[r2SCAN+rVV10] RbI2Br in Pnma, No. 62: E_form = -1.01 eV/atom
[DFT-HSE06] lithium zinc aluminum oxide (LiZnAlO3) in C2/m, No. 12: E_form = -2.33 eV/atom
[r2SCAN, of the electrons alone] NaAsS2 in C2/c: optical refractive index = 2.545
[r2SCAN, of the electrons alone, at long wavelengths] cubic perovskite CsCdF3 in Pm-3m, No. 221: optical refractive index = 1.584, birefringence δ = 0.000
[phonons alone in r2SCAN, at 300 K] ytterbium tin germanide (Yb2SnGe2) in P4/mbm, No. 127: electron mean free path λ at room temperature (r2SCAN) = 5.6 nm
[DFT-r2SCAN] zinc platinum oxide (ZnPt3O6) in Cmmm, No. 65: volume per atom = 11.2 A^3/atom
[DFT-r2SCAN] Rb6CdP in P3m1: magnetization M = 0.00 μB per atom
[r2SCAN+rVV10] Cs3Sb2Br9 in P-3m1, No. 164: mass density = 4.41 g/cm^3, energy above the convex hull of competing phases = -34 meV atom⁻¹, cohesive energy = 2.87 eV/atom
[r2SCAN+rVV10] sodium zinc indium telluride (NaZn2InTe4) in I-42m, No. 121: E_form = -0.57 eV/atom
[DFT-r2SCAN] strontium palladium phosphide (SrPd2P2) in I4/mmm, No. 139: magnetization M = 0.00 μB per atom
[DFT-HSE06] Ruddlesden-Popper Sr2TiO4 in I4/mmm: computed E_gap = 3.57 eV; vs experiment: band gap = 3.52 eV (powder, 295 K, diffuse reflectance)
[DFT-r2SCAN] farringtonite (Mg3(PO4)2): volume per atom = 12.2 A^3/atom; vs experiment: volume = 12.18 Å³/atom (diffraction)
[DFT-PBEsol] PbMo2O6 in P4/mmm, wavelength: 633, thickness: 10: a* = 13, CIELAB yellow-blue coordinate b* = -17, metric chroma (C*) = 21, fraction of incident solar radiation absorbed by a flat surface = 51 %, light transmittance τv of a layer of thickness 10 nm under daylight illumination = 87 %, width of the photon-energy range with indefinite permittivity = 0.40 eV
[DFT-r2SCAN] rubidium uranium titanium oxide (Rb2UTiO6) in P4mm, No. 99: ε(0) = 26.5
[PET-OMAD, anharmonic (SCPH), static frequency at 300 K (on a structure that the potential relaxed and DFT didn't)] sodium silver bismuth chloride (NaAg2BiCl6) in R-3, No. 148, temperature: 300: static frequency of the lowest-lying zone-centre optic mode at room temperature by SCPH with a machine-learning interatomic potential = 24 1/cm
[DFT-r2SCAN] Ca6Ti5GeO18 in P21/c: volume per atom = 11.0 A^3/atom
[r2SCAN+rVV10] chromium selenide (CrSe) in Cccm, No. 66: mass density = 4.92 g/cm^3, energy above the convex hull of competing phases = 171 meV atom⁻¹, cohesive energy = 3.78 eV/atom; vs experiment: CrSe (P63/mmc): density = 6.1 g/cm³
[DFT-PBEsol] calcium lanthanum aluminum oxide (CaLaAlO4) in I4mm, No. 107: thermal pressure coefficient at room temperature (PBEsol) = 5.77 MPa/K
[HSE06, on the structure from r2SCAN+rVV10, of the electrons alone, at long wavelengths] KLaS2 in R-3m: HSE06 refractive index = 2.063, birefringence Δn calculated with HSE06 = 0.240
[DFT-PBEsol] Cr3GeC in Cmcm, No. 63: mass density = 7.34 g/cm^3, density of states at the Fermi level = 1.09 per eV per atom
[r2SCAN+D4] Bi2Ge3Te6 in R3m, No. 160: E_form = -0.11 eV/atom; vs experiment: Bi2Ge3Te6 (R-3m): formation enthalpy = -234 kJ/mol
[DFT-r2SCAN] sodium platinum silicide (NaPtSi3) in I4mm, No. 107: magnetization M = 0.00 μB per atom
[DFT-r2SCAN] Pd-Hg-Pb-Bi compound Pd2HgPb2Bi in Fmm2, No. 42: mass density = 12.58 g/cm^3, energy above the convex hull of competing phases = 32 meV atom⁻¹, cohesive energy = 2.95 eV/atom, density of states at the Fermi level = 0.37 per eV per atom
[DFT-r2SCAN] ReTc5Sn2As12 in Fmm2: high-frequency relative permittivity = 24.37
[r2SCAN+rVV10] lithium bismuth sulfide (Li3BiS3) in P4/nmm, No. 129: E_form = -1.10 eV/atom
[DFT-r2SCAN] ordered Mg0.5Hg0.5Pt in P4/mmm, No. 123: computed E_gap = 0.00 eV
[DFT-r2SCAN] Sr-Au compound SrAu in Pm-3m, No. 221: width of the photon-energy range with indefinite permittivity = 0.00 eV, metric chroma (C*) = 34, L* = 72, a* = 6, CIELAB yellow-blue coordinate b* = 34, minimum ħω_p over polarizations = 6.18 eV
[anisotropic Eliashberg theory in r2SCAN] Mo-Ir compound MoIr in P4/mmm, No. 123: Tc within anisotropic Migdal-Eliashberg theory at the r2SCAN level = 0.4 K; vs experiment: MoIr (P63/mmc): superconducting temperature = 1.85 K (atomically disordered)
[DFT-r2SCAN] tetragonal CsAuCl3 perovskite: magnetization M = 0.00 μB per atom
[DD-r2SCANH with spin-orbit coupling] LiLuMgN2 in P2/m: offset of the lowest direct gap above the band gap computed with DD-r²SCANH = 0.21 eV
[r2SCAN, of the electrons alone, at long wavelengths] Na3Dy2(BO3)3 in Amm2, No. 38: optical refractive index = 1.728, birefringence δ = 0.030
[DFT-HSE06] ZrCl3 in C2/m: computed minimum direct band gap = 1.48 eV